1. HfGe2SiO8 (Cmmm): HSE06@PBE calculated widest DOS gap near the Fermi level EF 4.160 eV, calculated highest occupied to lowest unoccupied eigenvalue gap 4.160 eV
2. LiGaAsI (R3m): HSE06@PBE calculated widest DOS gap near the Fermi level EF 1.226 eV, calculated highest occupied to lowest unoccupied eigenvalue gap 1.226 eV
3. tetragonal ordered NaMg0.5Zn0.5As (P-4m2, tetragonal), Al incorporated on the Zn sublattice, under -2% of biaxial strain in the (001) plane, 1 in 4: DFT-PBE calculated widest DOS gap near the Fermi level EF 0.576 eV, calculated highest occupied to lowest unoccupied eigenvalue gap 0.000 eV
4. ScSb3Te6 (Cm), neutral Te vacancy (site 4 of 6), 30-atom cell: HSEsol calculated widest DOS gap near the Fermi level EF 0.357 eV, calculated highest occupied to lowest unoccupied eigenvalue gap 0.357 eV
5. tetragonal Cs2AgInBr6 (caesium silver indium bromide) (I4/mmm, tetragonal), neutral Cs-site vacancy, 30-atom cell: PBE+D3(BJ) calculated widest DOS gap near the Fermi level EF 0.507 eV, calculated highest occupied to lowest unoccupied eigenvalue gap 0.000 eV; vs experiment: undoped Cs2AgInBr6 (Fm-3m): optical gap 2.36 eV (powder, diffuse reflectance)
6. trigonal SnZrS3Se (P3m1, trigonal): PBEsol0 calculated widest DOS gap near the Fermi level EF 2.098 eV, calculated highest occupied to lowest unoccupied eigenvalue gap 2.098 eV
7. orthorhombic Ag3LiO2 (Ibam, orthorhombic): WC calculated widest DOS gap near the Fermi level EF 0.725 eV, calculated highest occupied to lowest unoccupied eigenvalue gap 0.725 eV
8. rhombohedral ordered In0.5Ga0.5S0.5Se0.5 (R3m, rhombohedral), neutral S-site vacancy, 28-atom cell: HSE06@PBE calculated widest DOS gap near the Fermi level EF 1.007 eV, calculated highest occupied to lowest unoccupied eigenvalue gap 1.007 eV
9. GaS (gallium monosulfide), neutral S-site vacancy in a sheet, 36-atom cell: vdW-DF2 calculated widest DOS gap near the Fermi level EF 0.972 eV, calculated highest occupied to lowest unoccupied eigenvalue gap 0.972 eV
10. trigonal ordered ZnSe0.5Te0.5 (P3m1, trigonal), neutral Te self-interstitial, 36-atom cell: hybrid DFT (HSE06) calculated widest DOS gap near the Fermi level EF 1.224 eV, calculated highest occupied to lowest unoccupied eigenvalue gap 1.224 eV; vs experiment: undoped ZnSe0.5Te0.5 (alloy, F-43m): band gap 2.12 eV
11. hexagonal Na3Bi (P63/mmc): mBJ calculated widest DOS gap near the Fermi level EF 0.817 eV, calculated highest occupied to lowest unoccupied eigenvalue gap 0.817 eV; vs experiment: Na3Bi (monolayer (single triple layer), (001) oriented, P63/mmc): band gap 0.44 eV (monolayer, film, 5 K, scanning tunnelling spectroscopy)
12. tetragonal ordered Hf0.75Zr0.25O2 (I-42m, tetragonal), neutral O-site vacancy (next to 1 Hf and 1 Zr), 24-atom cell: DFT-PBEsol calculated widest DOS gap near the Fermi level EF 2.601 eV, calculated highest occupied to lowest unoccupied eigenvalue gap 1.041 eV
13. BiSb5Te9 (P1): hybrid DFT (HSE06) calculated widest DOS gap near the Fermi level EF 0.565 eV, calculated highest occupied to lowest unoccupied eigenvalue gap 0.565 eV
14. tetragonal ordered Hf0.25Zr0.25Ti0.5O2 (I-4m2, tetragonal), neutral Zr on the Ti site (site 2 of 2), 36-atom cell: DFT-PBEsol calculated widest DOS gap near the Fermi level EF 3.523 eV, calculated highest occupied to lowest unoccupied eigenvalue gap 3.523 eV
15. rhombohedral KBr (potassium bromide) (R-3m, rhombohedral), under -2.4% of biaxial strain in the (111) plane: hybrid DFT (HSE06) calculated widest DOS gap near the Fermi level EF 5.533 eV, calculated highest occupied to lowest unoccupied eigenvalue gap 5.533 eV; vs experiment: unstrained KBr (Fm-3m): band gap 7.6 eV
16. monoclinic ordered Bi2S1.5Se1.5 (Pm, monoclinic), In incorporated on the Bi sublattice (site 7 of 8), 1 in 16: rVV10 calculated widest DOS gap near the Fermi level EF 0.972 eV, calculated highest occupied to lowest unoccupied eigenvalue gap 0.972 eV